DFT results

- Heusler MnPd2Ge: DFT-LDA magnetic moment 1.01 μB/atom [lab value: saturation moment per atom 0.8 μB (L2_1, additional phase present)]
- rhombohedral Pb2HfTiO6 (R3): r²SCAN electron effective mass 1.17 m_e
- tetragonal AgCuSn (I4/mmm): GGA-PBEsol lowest optical phonon at the zone centre (negative if imaginary) 66.40 cm⁻¹
- trigonal ZrWS3Te (P3m1): r²SCAN density of states within about 0.2 eV of the Fermi level 0.452 states/eV per atom
- cubic VInF3 (Pm-3m): WC volume 14.2 Å³/atom
- AlSb (F-43m), -0.75% biaxial strain in the (110) plane: GGA-PBEsol static dielectric constant 13.2 [lab value: unstrained AlSb (F-43m): static permittivity 12.04]
- orthorhombic Zn2AlNO2 (Cmc2_1): GGA-PBEsol bulk modulus 158 GPa
- β-copper(I) gallium oxide: optB88-vdW (remark: doubtful: it includes the strain energy of another functional's geometry) formation energy -1.38 eV/atom
- orthorhombic Sc3Zr2TiCo6 (Cmmm), (001) in-plane biaxial strain of +2.4%: TM magnetic moment 0.30 μB/atom
- orthorhombic Ga2AlSb3 (Cmc2_1): r²SCAN density 5.067 g/cm³, mean distance to the nearest neighbour 2.656 Å, lattice constant a 13.00 Å, lattice constant b 7.503 Å, lattice constant c 7.146 Å, mean distance from the Sb site to its 4 nearest neighbours 2.662 Å
- orthorhombic Rh2Ir (Immm): r²SCAN (remark: without LO-TO splitting) highest zone-center phonon 202 cm-1
- Li3VS2Se2 (Cmm2): r²SCAN lattice constant a 8.294 Å, lattice constant b 8.793 Å, lattice constant c 6.046 Å, density 2.213 g/cm³, mean distance to the nearest neighbour 2.292 Å, mean distance from Li to its 4 nearest neighbours 2.514 Å